Task: estimate the DFT (r2SCAN) result for the (10-2) surface of La2IrGa (P21/m).
Answer: work function Φ 2.8 eV

Q: What does DFT (r2SCAN) give for the (001) surface of Pt4Cu3Sb (I4/mmm)?
A: The work function Φ is 4.5 eV.

Task: estimate the DFT (r2SCAN) result for the (011) surface of Pd4GeSb (Pnma).
Answer: work function Φ 4.5 eV

Q: What does DFT (r2SCAN) give for AlAgPd₂(103) (#123)?
A: The work function Φ is 4.6 eV.

Q: What does DFT (r2SCAN) give for Al₂PdZr(021) (#63)?
A: The work function Φ is 4.5 eV.

Q: What does r2SCAN+rVV10 give for Heusler AlAu₂Sc(211)?
A: The work function Φ is 4.0 eV.

Q: What does DFT (r2SCAN) give for Ni₄Li₃Si₂(0001) (#164) (no spin)?
A: The work function Φ is 2.6 eV.

Q: What does DFT (r2SCAN) give for InMgSc(10-12) (#194)?
A: The work function Φ is 3.9 eV.

Q: What does optB86b-vdW give for the (010) surface of TiTe5 (Cmcm)?
A: The work function Φ is 4.6 eV.

Q: What does DFT (r2SCAN) give for Co₄Zr₃Ge₄(110) (#71)?
A: The work function Φ is 3.8 eV.

Task: estimate the DFT (r2SCAN) result for ordered Hf₀.₂₅Zr₀.₇₅(10-13) (#194).
Answer: work function Φ 3.7 eV

Task: estimate the r2SCAN+rVV10 result for the (10-12) surface of Zr2Se (P63/mmc).
Answer: work function Φ 3.6 eV

Task: estimate the DFT (r2SCAN) result for the (112) surface of Fe4GaAl3 (I4/mmm).
Answer: work function Φ 4.5 eV

Q: What does r2SCAN+rVV10 give for the (211) surface of ScPd (Pm-3m)?
A: The work function Φ is 3.5 eV.

Q: What does DFT (r2SCAN) give for B1 ZrN(001)?
A: The work function Φ is 2.1 eV.
Measurements on ZrN (Fm-3m) find a work function of 3.9 eV.

Q: What does DFT (r2SCAN) give for Heusler SnMnNi₂(221) (#225)?
A: The work function Φ is 4.2 eV.

Q: What does DFT (r2SCAN) give for Ga₂PdSr(112) (#63)?
A: The work function Φ is 3.5 eV.

Q: What does DFT (r2SCAN) give for InBa(010) (#63)?
A: The work function Φ is 2.1 eV.

Task: estimate the r2SCAN+rVV10 result for Ir₂Ti₂Ca(001) (#139).
Answer: work function Φ 3.1 eV

Task: estimate the DFT (PBEsol) result for the (100) surface of Y2PtGe (P21/m).
Answer: work function Φ 3.1 eV

Task: estimate the DFT (r2SCAN) result for Ta₂HfC₂(0001) (#166).
Answer: work function Φ 5.0 eV

Q: What does DFT (r2SCAN) give for Al₂AuNb(212) (#123)?
A: The work function Φ is 4.4 eV.

Task: estimate the DFT (r2SCAN) result for PdK₆Si₂(01-15) (#166).
Answer: work function Φ 2.1 eV

Task: estimate the DFT (r2SCAN) result for Fe₂Ti₃Si₃(0001) (#193).
Answer: work function Φ 4.1 eV

Task: estimate the DFT (r2SCAN) result for the (130) surface of Nd11Ir4Tl9 (Cmmm).
Answer: work function Φ 3.3 eV

Task: estimate the r2SCAN+rVV10 result for Al₃NiZr₂(01-15) (#166).
Answer: work function Φ 4.0 eV

Q: What does DFT (r2SCAN) give for Rh₂Mo(100) (#62)?
A: The work function Φ is 4.7 eV.

Q: What does r2SCAN+rVV10 give for the (10-11) surface of CoTe (P63/mmc)?
A: The work function Φ is 4.9 eV.

Q: What does DFT (r2SCAN) give for C15 Ir₂Y(110) (#227)?
A: The work function Φ is 4.2 eV.

Q: What does DFT (r2SCAN) give for HfSc₅N₅(010) (#12)?
A: The work function Φ is 2.3 eV.

Q: What does DFT (r2SCAN) give for BaB₆(100) (#221)?
A: The work function Φ is 2.4 eV.
In experiments on it, the work function is 3.4 eV ((100) face, 300 K, field-emission retarding potential).

Task: estimate the r2SCAN+rVV10 result for CeB₄(201) (#127).
Answer: work function Φ 3.4 eV